Calculated properties

Q: What does r2SCAN meta-GGA give for orthorhombic GdFeO3?
A: The effective isotropic shear modulus μ is 85.1 GPa, the isotropic modulus of elasticity E is 222 GPa, the elastic constant C11 is 287 GPa, the elastic constant C13 is 143 GPa, the elastic constant C33 is 297 GPa and the elastic constant C44 is 90.5 GPa.

Q: What does optB86b-vdW give for half-Heusler MnPtSn (space group F-43m)?
A: The magnetization M is 1.20 μB per atom.
In experiments on it, the saturation moment per atom is 1.17 μB (ground state).

Q: What does HSEsol give for Bi6Cu3S10I (space group Pnma)?
A: The calculated energy gap is 1.37 eV.

Task: estimate the DFT (PBEsol) result for Ti2Ga (space group P6_3/mmc).
Answer: local spin moment on Ti 0.00 μ_B

Task: estimate the r2SCAN meta-GGA result for rocksalt AgCl (space group Fm-3m).
Answer: elastic constant C33 71.1 GPa, elastic constant C44 5.7 GPa and elastic constant C66 5.7 GPa
When AgCl (Fm-3m) is measured, the C44 is 6.18 GPa (single crystal, 300 K).

Q: What does vdW-DF-cx give for Co2B (space group I4/mcm)?
A: The V/N is 8.5 Å3/atom.
In the lab, it shows a volume of 8.85 Å³/atom (diffraction).

Q: What does DFT-LDA give for CuAs2O4 (space group P4_2/mbc)?
A: The E_form is -1.20 eV atom⁻¹.

Task: estimate the DFT-LDA result for Ca2CuO3 (space group Immm).
Answer: local spin moment on Cu 0.11 μ_B
When it is measured, the ordered moment is 0.09 μB (quasi one-dimensional corner-sharing Cu-O chain structure, single crystal, for Cu, zero-field muon spin relaxation).

Task: estimate the HSEsol result for NaB3O5 (space group P2_1/c).
Answer: E_form -2.54 eV atom⁻¹
When it is measured, the formation enthalpy is -2.6476 eV/atom (monoclinic, 298 K).

Q: What does SCAN give for NdB6 (space group Pm-3m)?
A: The lattice parameter a is 4.118 Å.
In the lab, NdB6 (Pm-3m) shows a = 4.129 Å (CaB6 type, single crystal, X-ray diffraction).

Task: estimate the HSEsol result for marcasite CrSb2.
Answer: lattice parameter a 6.096 Å, b lattice parameter 6.909 Å and lattice constant c 3.233 Å
Experiment gives it a = 6.02 Å (γ oP6, on the paper's own axes).

Task: estimate the PBE+U result for orthorhombic YFeO3 (remark: in its own antiferromagnetic order).
Answer: magnetization M 0.00 μB per atom

Task: estimate the PBE+D3 result for wurtzite GaN.
Answer: electronic part of the relative permittivity (ε_el) 5.89
Measurements on GaN (P63mc) find an electronic permittivity of 5.35 (wurtzite, high-frequency).

Q: What does PBEsol, Reuss's bound at 300 K, on the crystal relaxed again in that give for ZnAl2O4 spinel (space group Fd-3m)?
A: The bulk modulus B is 194 GPa.
When it is measured, the bulk modulus is 211 GPa (polycrystal).

Task: estimate the r2SCAN-L result for wurtzite CdSe (space group P63mc) (remark: without LO-TO splitting).
Answer: highest Γ-point phonon frequency 180 1/cm

Task: estimate the LDA+U result for fluorite TbO2 (space group Fm-3m) (4f electrons in the valence).
Answer: local spin moment on Tb 6.38 μ_B
Experimentally, it has an ordered moment of 6.25 μB (for Tb).